HfZrS4 (I-4m2) by HSE06@PBE -> computed VBM–CBM gap 1.4 eV
YbSi (Cmcm), (001)-oriented surface, film 11.5 angstroms in thickness by PBEsol -> density of states within about 0.2 eV of the Fermi energy 0.250 states/eV per atom
BiS2 (C2/m), (001)-oriented surface, film 13.2 angstroms in thickness by PBEsol -> surface formation energy 0.2 J m⁻²
RbC8 (P6/mmm), (10-10)-oriented surface, film 17.1 angstroms in thickness by PW91 (remark: doubtful: it includes the strain energy of another functional's geometry) -> surface formation energy 2.5 J m⁻²
ZrSrO2 (R3m), (11-20)-oriented surface, film 7.3 angstroms in thickness by r2SCAN -> surface formation energy 0.5 J m⁻²
zinc-blende SiGe (F-43m), (110) surface, 5.9 Å film, hydrogen-capped by GLLB-SC -> computed minimum direct band gap 2.337 eV
alpha-GaN, (10-10)-oriented surface, film 5.5 angstroms in thickness by HSE06@PBE -> E_vac − E_CBM 3.5 eV [measured: electron affinity 4.06 eV ((10-10) face, scanning tunnelling spectroscopy in vacuum)]
ordered SrZr0.5Ti0.5O3 (I4/m) by AM05 -> computed VBM–CBM gap 2.6 eV
Cd2SSe (P4/nmm), (100) surface, 6.0 Å film by PET-OMat-S (machine-learned potential) -> surface formation energy 0.6 J m⁻²
ordered Ga0.75Al0.25N (Pm) by PBE -> a 5.194 angstrom, lattice constant b 3.195 angstrom, c lattice constant 5.532 angstrom, volumetric mass density 5.285 g/cc, nearest-neighbor distance averaged over all atoms 1.935 angstrom, conventional-cell β 90.04 deg
VTiO4 (Pc) by SevenNet-0 (machine-learned potential) -> volume 11 Å³/atom
MoHfSi (Pnma), (010)-oriented surface, film 6.9 angstroms in thickness by PBE (remark: doubtful: it includes the strain energy of another functional's geometry) -> surface formation energy 2.7 J m⁻²
AlGa2Sb3 (C222_1), magnesium at the gallium position (Mg_Ga) (site 1 of 2), 12.5% Mg-doped by r2SCAN -> a 6.145 angstrom, lattice constant b 18.64 angstrom, c lattice constant 6.163 angstrom, average distance from the impurity site to the 4 nearest atoms 2.758 angstrom, ΔV_atom/V_atom 1.224 %
monoclinic Ga2S3, neutral lithium at an interstitial site (Li_i), 30-site supercell by PBE -> displacement d_max of the most displaced host atom 0.191 angstrom
C (R-3m), freestanding sheet, 5L by vdW-DF-cx -> cleavage energy 0.5 J m⁻²
ordered Mg0.5Zn0.5O (R-3m), (11-20)-oriented surface, film 7.5 angstroms in thickness by PW91 -> ionisation energy 4.4 eV